Simulation summary

Within HSE06, scheelite-type scandium orthovanadate [I4_1/a] (+0.5% biaxial strain in the (001) plane) is found to have a lattice strain Δd/d_0 of the (001) planes of -0.478 %.

Pb3ZrTi2O9 [Pm] was studied in PBEsol, where its atomic volume equals 13.2 A^3/atom.

Within r2SCAN+rVV10, La2WO6 [Pmn21] (-2.25% biaxial strain in the (001) plane, other dimensions held) (remark: doubtful) is found to have an orientationally averaged effective hole mass (harmonic average) of 2.405 m0.

6H-Ba4Ta2O9 [P6_3/m] was studied in optPBE-vdW (remark: doubtful), where its electron effective mass m* equals 1.06 m0.

Within HSE06+D3, trigonal Sc2CI2 [P-3m1] (-1.5% biaxial strain in the (0001) plane, other dimensions held) is found to have a calculated direct gap E_g,dir of 1.880 eV, an E(ε) − E(0) of 6.466 meV/atom and an average in-plane normal stress (+ tensile, − compressive) of -3.113 GPa.

Within HSE06, tetragonal W5Rh [P4/mmm] is found to have a calculated energy band gap of 0.00 eV.

monoclinic Fe3Pb4 [C2/m] was studied in r2SCAN, where its ρ equals 10.91 g/cm^3, its mean NN distance equals 2.697 Å, its unit cell dimension a equals 13.11 Å, its lattice parameter b equals 4.352 Å, its cell length c equals 5.583 Å and its β angle of the conventional unit cell equals 107.8 degrees.

Within sX-LDA, rhombohedral CaSiF6 (calcium silicofluoride) [R-3] (remark: doubtful) is found to have an orientationally averaged effective hole mass (harmonic average) of 8.656 m0.

Mn3Au4In [I4/mmm] was studied in r2SCAN (remark: not the ground state; doubtful: it includes the strain energy of another functional's geometry), where its formation energy equals -0.28 eV per atom.

hexagonal MnNi7 [P-6m2] was studied in PBEsol, where its atomic volume equals 10.6 A^3/atom.

hexagonal La3NiAl3Ge2 [P-62m] was studied in LDA, where its density of states within about 0.2 eV of the Fermi energy equals 0.549 states/eV per atom.

Ba2Hg2AsSbF2 [P4mm] was studied in HSE06, where its calculated energy band gap equals 0.00 eV.

tetragonal ordered Zr0.5Ti0.5PdSi [P-4m2] (P-4m2 order with 33% unlike pairs) was studied in HSE06, where its calculated energy band gap equals 0.00 eV.

Within HISS, V2CrMn [P4/mmm] is found to have a density of states within about 0.2 eV of the Fermi energy of 0.544 states/eV per atom, a mean Fermi speed of 4.734 10⁵ m/s, a Hill-averaged shear modulus G_H of 60.13 GPa, a polycrystalline Young's modulus (Hill) of 167.9 GPa, a c11 of 368.5 GPa and a c12 of 290.1 GPa.

monoclinic C5H14ClN3 [P2_1/c] (at 8 GPa) was studied in r2SCAN, where its calculated direct gap E_g,dir equals 4.767 eV.

BaSBr [C2/m] was studied in GLLB-SC, where its orientationally averaged effective hole mass (harmonic average) equals 2.858 m0.

cubic ZrAg3 [Pm-3m] was studied in r2SCAN, where its density of states within about 0.2 eV of the Fermi energy equals 1.338 states/eV per atom and its mean Fermi speed equals 2.776 10⁵ m/s.

Within HSE06, tetragonal ZrO2 (zirconium oxide) [P4_2/nmc] is found to have a unit cell dimension a of 3.591 Å, a cell length c of 5.198 Å, a ρ of 6.106 g/cm^3, a mean NN distance of 2.073 Å, a min. Zr–1NN distance of 2.073 Å and a maximum distance from Zr to its first-shell neighbors of 2.073 Å. As measured, ZrO2 (P42/nmc) has a = 5.11 Å (tetragonal, face-centred fluorite-type cell) and a density of 6.1 g/cm³ (tetragonal, high-temperature form).

Within PET-OMAD-S (machine-learned potential), tetragonal SrNa2S2 [I4/mmm] (remark: without LO-TO splitting) is found to have a highest-frequency Γ mode without LO–TO splitting of 271 1/cm.

cubic P2Ir2O7 [Fd-3m] was studied in MACE-MPA-0 (machine-learned potential), where its Hill-averaged shear modulus G_H equals 90.71 GPa, its polycrystalline Young's modulus (Hill) equals 235.3 GPa, its c11 equals 360.9 GPa, its c12 equals 109.3 GPa, its c44 equals 72.71 GPa and its Poisson's ratio (Voigt–Reuss–Hill average) equals 0.297.

Cu4ZnHgGe2S2Se6 [Cm] (+1.5% biaxial strain in the (001) plane) was studied in r2SCAN, where its unit cell dimension a equals 11.18 Å, its lattice parameter b equals 8.063 Å, its cell length c equals 7.820 Å, its ρ equals 5.670 g/cm^3, its mean NN distance equals 2.357 Å and its min. Zn–1NN distance equals 2.401 Å.

chalcopyrite cadmium tin diarsenide (-1.5% biaxial strain in the (001) plane) was studied in HSE06, where its calculated energy band gap equals 0.36 eV. When unstrained CdSnAs2 (chalcopyrite, I-42d) is measured, the band gap is 0.26 eV (0 K).

Within HSE06, rhombohedral LaInSe2 [R3m] is found to have a calculated direct gap E_g,dir of 2.273 eV.

triclinic C2H7N3O2 [P-1] (at 4 GPa) was studied in r2SCAN+rVV10, where its electron effective mass m* equals 2.77 m0.

hexagonal AlB2 (aluminium diboride) [P6/mmm] (-2% uniaxial strain along [1-100]) was studied in r2SCAN, where its calculated energy band gap equals 0.00 eV.

Within PBEsol, monoclinic Ba2PbZr3O9 [C2] (+1.2% biaxial strain in the (100) plane) is found to have an atomic volume of 14.8 A^3/atom.

Within rVV10, triclinic C4H20B4Cl2N2O6 [P-1] (+2.4% uniaxial strain along [010]) is found to have an E(ε) − E(0) of 0.389 meV/atom and a uniaxial tensile stress (negative in compression) of 0.565 GPa.

orthorhombic CO2 (carbon dioxide) [Pbcn] (at 4.5 GPa) was studied in rVV10, where its atomic volume equals 11.4 A^3/atom. In experiments on CO2 (Pa-3) at ambient pressure, the volume is 14.82 Å³/atom (150 K, diffraction).

Within r2SCAN, tetragonal Ca3ScAu4 [P4/mmm] is found to have a density of states within about 0.2 eV of the Fermi energy of 0.673 states/eV per atom.

Within r2SCAN+rVV10, trigonal NbW2MoS8 [P3m1] (+2.4% uniaxial strain along [1-100]) is found to have a density of states within about 0.4 eV of the Fermi energy of 0.195 states/eV per atom, an E(ε) − E(0) of 6.600 meV/atom and a uniaxial tensile stress (negative in compression) of 4.796 GPa.

Within LDA, BaMg2Au2 [I4/mmm] is found to have an atomic volume of 23.7 A^3/atom.

Within MACE-MPA-0 (machine-learned potential), trigonal AuSnBi [P3m1] is found to have a bulk elastic modulus of 30 GPa.